First-principles data

- Sb2Te3 (space group R-3m), -0.5% isotropic strain within the (0001) plane: PBE+D3(BJ) (remark: without LO-TO splitting) ω_max(Γ) 170 cm-1 [lab value: unstrained Sb2Te3 (rhombohedral layered tetradymite type, R-3m): highest zone-centre phonon 165.3 cm⁻¹ (single crystal, 300 K, Raman spectroscopy)]
- Pb2CGe (space group R3m): SevenNet-l3i5 (machine-learned potential) (remark: without LO-TO splitting) ω_max(Γ) 631 cm-1
- CsAu3Se2 (space group P-3m1): RPBE (remark: without LO-TO splitting) ω_max(Γ) 232 cm-1
- GaTaAs2Br2 (space group Pm): PET-MAD-S 1.6+D3(BJ) (machine-learned potential) (remark: without LO-TO splitting) ω_max(Γ) 274 cm-1
- WSeTe (space group P-3m1): r²SCAN+D3(BJ) (remark: without LO-TO splitting) ω_max(Γ) 285 cm-1
- ordered W0.5Mo0.5S0.75Se1.25 (space group P3m1), at 6 gigapascals: PBE+D3(BJ) (remark: without LO-TO splitting) ω_max(Γ) 451 cm-1
- La2TiScO6 (space group P4/mmm): SevenNet-0 (machine-learned potential) (remark: without LO-TO splitting) ω_max(Γ) 658 cm-1
- Ni5Zn2Al3 (space group P4/mmm): PET-OMat-S (machine-learned potential) (remark: without LO-TO splitting) ω_max(Γ) 340 cm-1